Computed values

1. SnPb₃O₄ (I4mm), +1.2% biaxial strain in the (001) plane: rev-vdW-DF2 mean electron effective mass 0.32 electron masses
2. Al3GaN4 (P3m1): DFT-PBE calculated smallest direct gap 3.130 eV [expt.: Al3GaN4 (alloy, P63mc): band gap = 5.2 eV (film, doped, 295 K, photoluminescence)]
3. PbGe₂SiO₈ (C2): HSEsol calculated band gap 3.17 eV
4. ZnSiN₂ (zinc silicon nitride) (R3m): DFT (LDA) density 4.958 g/cm³, mean distance to the nearest neighbour 1.765 Å, lattice constant a 3.033 Å, lattice constant c 15.32 Å, mean distance from the Si site to its 4 nearest neighbours 1.805 Å
5. Sb₄As₃I₃ (C2/m), +2% biaxial strain in the (001) plane: DFT (LDA) density of states within about 0.2 eV of the Fermi level 0.448 states/eV per atom, energy relative to the unstrained cell 4.105 meV/atom, mean in-plane stress, positive in tension 1.140 GPa
6. B32 LiIn: RPBE density of states within about 0.2 eV of the Fermi level 0.225 states/eV per atom, mean Fermi velocity 6.498 10⁵ m/s
7. ordered Hf₀.₅Zr₀.₅O₂ (R-3m): PBE0@PBE calculated band gap 6.22 eV
8. Fe₃Pd (Pm-3m): SevenNet-l3i5 (machine-learned potential) (remark: not the ground state) volume 13.0 Å³ per atom
9. SrPbZr2O6 (I-42m), +1.5% biaxial strain in the (001) plane: DFT-PBEsol strain normal to the (001) plane -0.857 %
10. NaVO2 (R-3m): DFT-PBEsol (remark: not the ground state) volume 10.2 Å³ per atom
11. wurtzite gallium(III) nitride, +1% biaxial strain in the (0001) plane, other dimensions held: DFT-PBE energy relative to the unstrained cell 3.179 meV/atom, mean in-plane stress, positive in tension 4.154 GPa
12. ordered Sn₀.₄Si₀.₆C (Cm), +2.4% uniaxial strain along [010], other dimensions held: DFT-PBE mean distance to the nearest neighbour 1.962 Å, shortest distance from C to its first shell of neighbours 1.880 Å, longest distance from C to its first shell of neighbours 2.211 Å
13. K₃Sb (potassium antimonide) (Fm-3m), at 2 GPa: PET-OMat-S+D3(BJ) (machine-learned potential) lowest optical phonon at the zone centre (negative if imaginary) 86.51 cm⁻¹
14. Y2ScInN4 (Cmme): DFT-PBE formation energy -1.22 eV per atom
15. Ga₅AlAs₆ (P3m1): DFT-PBEsol bulk modulus 71 GPa
16. InGaPSb (Pmm2): TPSS calculated band gap 0.00 eV